First-principles data

Compound & Symmetry & System & Theory & Remark & Result & lab value \\
\hline
In3GaSe3S & - & Zn substituting for Ga (ZnGa) in a sheet, 1 of 4 replaced & DFT (r2SCAN) & - & calculated largest eigenvalue gap in the neighborhood of the Fermi level 1.279 eV; calculated gap between the highest occupied and lowest unoccupied levels 0.435 eV & - \\
Cd2HgZnS4 & I-4, No. 82 & neutral Hg vacancy defect (VHg), 32-atom host supercell & DFT (PBEsol) & - & calculated largest eigenvalue gap in the neighborhood of the Fermi level 0.968 eV; calculated gap between the highest occupied and lowest unoccupied levels 0.000 eV & - \\
LiVF6 & C2/m, No. 12 & - & hybrid DFT (HSE06) & - & calculated largest eigenvalue gap in the neighborhood of the Fermi level 5.030 eV; calculated gap between the highest occupied and lowest unoccupied levels 5.030 eV & - \\
FeSeS & P213, No. 198 & - & HSE12s & - & calculated largest eigenvalue gap in the neighborhood of the Fermi level 2.341 eV; calculated gap between the highest occupied and lowest unoccupied levels 2.341 eV & - \\
CdB2GeO6 & R-3, No. 148 & - & revTPSS & - & calculated largest eigenvalue gap in the neighborhood of the Fermi level 3.660 eV; calculated gap between the highest occupied and lowest unoccupied levels 3.660 eV & - \\
TeO3 & R-3c & - & TASK & - & calculated largest eigenvalue gap in the neighborhood of the Fermi level 2.272 eV; calculated gap between the highest occupied and lowest unoccupied levels 2.272 eV & band gap = 3.25 eV (VF3-type rhombohedral (phase I, beta-TeO3), powder) \\
K2CaSnO4 & P2/m, No. 10 & - & hybrid DFT (HSE06) & - & calculated largest eigenvalue gap in the neighborhood of the Fermi level 3.701 eV; calculated gap between the highest occupied and lowest unoccupied levels 3.701 eV & - \\
In2SnS5 & P1, No. 1 & - & r²SCAN+SOC & - & calculated largest eigenvalue gap in the neighborhood of the Fermi level 1.902 eV; calculated gap between the highest occupied and lowest unoccupied levels 1.902 eV & - \\
IGZO & R3m, No. 160 & - & hybrid DFT (HSE06) & - & calculated largest eigenvalue gap in the neighborhood of the Fermi level 2.981 eV; calculated gap between the highest occupied and lowest unoccupied levels 2.981 eV & InGaZnO4 (R-3m): band gap = 3.5 eV (single crystal) \\
tetragonal WO3 & P4/ncc & Hf substituting for W, 1 in 8 & DFT (r2SCAN) & doubtful: the cell isn't fully relaxed & calculated largest eigenvalue gap in the neighborhood of the Fermi level 0.647 eV; calculated gap between the highest occupied and lowest unoccupied levels 0.000 eV & undoped WO3 (γ, monoclinic I): band gap = 2.6 eV (298 K) \\
SrRu2O6 & P-31m, No. 162 & Al substituting for O (AlO), with 5.56% aluminum & hybrid DFT (HSE06) & - & calculated largest eigenvalue gap in the neighborhood of the Fermi level 0.266 eV; calculated gap between the highest occupied and lowest unoccupied levels 0.000 eV & undoped SrRu2O6 (P-31m): band gap = 0.4 eV (single crystal, 10 K, Ru L3 RIXS) \\
KHBrI & Pm, No. 6 & neutral native K interstitial (K_i), 48-atom host supercell & DSH & - & calculated largest eigenvalue gap in the neighborhood of the Fermi level 5.196 eV; maximum spin magnetic moment on a single atom 0.020 μ_B & - \\
Ga7AlP6As2 & Cmm2, No. 35 & B substituting for Ga (BGa) (site 5 of 5), with 14.3% boron & DFT (r2SCAN) & - & calculated largest eigenvalue gap in the neighborhood of the Fermi level 1.277 eV; calculated gap between the highest occupied and lowest unoccupied levels 1.277 eV & - \\
CuPS3 & P42/mnm & Pt substituting for Cu, 12.5% Pt & hybrid DFT (HSE06) & doubtful: the run may have ended in a false, metastable or unconverged electronic or spin state & calculated largest eigenvalue gap in the neighborhood of the Fermi level 1.302 eV; calculated gap between the highest occupied and lowest unoccupied levels 0.000 eV & undoped CuPS3 (P42/mnm): band gap = 2.2 eV (298 K, UV-vis diffuse reflectance) \\
hexagonal perovskite Ba5Ta4O15 & - & - & DFT-LDA & - & calculated largest eigenvalue gap in the neighborhood of the Fermi level 3.034 eV; calculated gap between the highest occupied and lowest unoccupied levels 3.034 eV & band gap = 3.98 eV (powder, UV-vis diffuse reflectance) \\
AgAlSiSe4 & I-4, No. 82 & - & hybrid DFT (HSE06) & - & calculated largest eigenvalue gap in the neighborhood of the Fermi level 2.871 eV; calculated gap between the highest occupied and lowest unoccupied levels 2.871 eV & - \\